Simulation summary

## GaAl3O6 in Pm, +2.4% (001) biaxial strain, out-of-plane dimension fixed
DFT-PBEsol results
average nearest-neighbor distance: 1.909 Å
shortest O–neighbor distance in the first coordination shell: 1.769 Å
longest O–neighbour distance in the first coordination sphere: 2.059 Å

## HfSiO4 (hafnium silicate) in P-3m1
DFT-PBE results
volume: 22.7 Å³ per atom
experiment: HfSiO4 (I41/amd): volume 10.73 Å³/atom (diffraction)

## NaI in Fm-3m
DFT (LDA) results
volume: 30.6 Å³ per atom
experiment: volume 33.90 Å³/atom (diffraction)

## Mo5B2Si in I4/mcm
WC results
density of states within about 0.4 eV of the Fermi energy: 0.629 states/eV per atom

## Mg10CdPb in P-62m
DFT-PBE results
heat of formation: -0.04 eV per atom

## BaCaV2O6 in P4/mmm
SevenNet-0 (machine-learned potential) results
volume: 12.1 Å³ per atom

## WMoSe4 in P-6m2, -1.5% isotropic strain within the (0001) plane
PBE+D3(BJ) results
min. optical phonon freq. at Γ (imag. as negative): 29.57 cm⁻¹

## TaNb3Se8 in P2/m, +1.5% isotropic strain within the (100) plane
SevenNet-l3i5 (machine-learned potential) results
strain energy: 3.756 meV atom⁻¹
mean in-plane stress (negative in compression): 1.740 GPa

## HfSiC2 in P63mc, -1.6% isotropic strain within the (0001) plane
DFT-r2SCAN results
theoretical energy band gap: 1.02 eV

## Y2InAlN4 in P2/m
DFT (LDA) results
directionally averaged hole effective mass (harmonic mean): 0.793 m_e

## TeMoO6 in P4/mbm
DFT-PBEsol results
volume: 13.7 Å³ per atom

## HfSiN2O in Cm
DFT-PBE results
conduction-band effective mass: 1.07 m_e

## TiMoCoAl5 in P4/mmm, uniaxially strained by +1.5% along [100]
SevenNet-l3i5 (machine-learned potential) results
strain energy: 0.045 meV atom⁻¹
σ (uniaxial, tension positive): 0.073 GPa

## K5NaSe3 in P-62m
vdW-DF-cx results
theoretical lowest direct band-gap energy E_dir: 1.199 eV

## WMoS3Se in P3m1, +3% isotropic strain within the (0001) plane
PBE+D3(BJ) results
length of lattice vector a: 3.276 Å
unit-cell parameter c: 12.15 Å
crystallographic density D_x: 6.689 g/cm3
average nearest-neighbor distance: 2.447 Å
shortest W–neighbor distance in the first coordination shell: 2.435 Å
longest W–neighbour distance in the first coordination sphere: 2.435 Å

## TiW2 in Cmmm
DFT-PBE results
longest Ti–neighbour distance in the first coordination sphere: 3.202 Å

## wurtzite aluminum antimonide in P63mc, +2.4% isotropic strain within the (0001) plane
DFT-PBE results
volume: 31.4 Å³ per atom
experiment: unstrained AlSb (F-43m): volume 28.86 Å³/atom (diffraction)

## B1 scandium nitride, strained +3.38% in shear between [110] and [001]
DFT-PBEsol results
average nearest-neighbor distance: 2.236 Å
shortest Sc–neighbor distance in the first coordination shell: 2.236 Å
longest Sc–neighbour distance in the first coordination sphere: 2.237 Å

## Hf2NSe in Pmm2
MACE-MPA-0 (machine-learned potential) results
heat of formation: -1.08 eV per atom

## phoenicochroite (CrPb2O5), uniaxially strained by -0.8% along [100]
DFT-r2SCAN results
longest Cr–neighbour distance in the first coordination sphere: 1.653 Å
average strain perpendicular to the loading direction: 0.257 %

## Mo2PtAg in Pmm2, -1.2% uniaxial strain along [010]
DFT (LDA) results
longest Ag–neighbour distance in the first coordination sphere: 2.837 Å
average strain perpendicular to the loading direction: 0.314 %

## PbGe7 in P3m1, uniaxially strained by -1% along [0001]
AM05+SOC results
density of states within about 0.2 eV of the Fermi energy: 0.138 states/eV per atom

## Mg2Sn2Se3S in I4/mmm, under an applied pressure of 1 GPa
r2SCAN+rVV10 results
remark: doubtful
density of states within about 0.2 eV of the Fermi energy: 0.040 states/eV per atom

## GaAlSe3 in C2/m, under an applied pressure of 2 GPa
DFT-PBE results
length of lattice vector a: 16.22 Å
length of lattice vector b: 3.819 Å
unit-cell parameter c: 7.383 Å
crystallographic density D_x: 4.969 g/cm3
average nearest-neighbor distance: 2.447 Å
shortest Se–neighbor distance in the first coordination shell: 2.388 Å

## AlBN2 in R3m
DFT-PBEsol results
crystallographic density D_x: 3.333 g/cm3
average nearest-neighbor distance: 1.642 Å
length of lattice vector a: 2.847 Å
unit-cell parameter c: 14.01 Å
avg. NN distance at the Al site (4 neighbors): 1.824 Å

## GeSi2O6 in C222, uniaxially strained by +3% along [001]
DFT (LDA) results
strain energy: 3.115 meV atom⁻¹
σ (uniaxial, tension positive): 2.488 GPa

## Pb3ZrTi2O9 in Pmm2, +1% biaxial strain in the (001) plane
SevenNet-0+D3(BJ) (machine-learned potential) results
strain energy: 1.379 meV atom⁻¹
mean in-plane stress (negative in compression): 1.597 GPa

## CdZn2SeTe2 in Cm
DFT-r2SCAN results
heat of formation: -0.63 eV per atom

## CsLiNb2O6 in R3m
vdW-DF-C09 results
theoretical lowest direct band-gap energy E_dir: 2.927 eV

## moschelite (mercurous iodide) in I4/mmm, under an applied pressure of 2 GPa
GLLB-SC results
directionally averaged hole effective mass (harmonic mean): 0.419 m_e

## TlPbI3 (thallium lead iodide) in Pm-3m, under an applied pressure of 2 GPa
MS2 results
min. optical phonon freq. at Γ (imag. as negative): -42.15 cm⁻¹

## HfGeO4 (hafnium germanate) in R-3m
WC results
theoretical lowest direct band-gap energy E_dir: 1.930 eV